Calculated properties

HSE06+D3(BJ) run on InGaZnO4 (R3m, No. 160) finished: theoretical band gap = 3.00 eV; vs experiment: InGaZnO4 (R-3m): band gap 3.27 eV (powder, optical gap)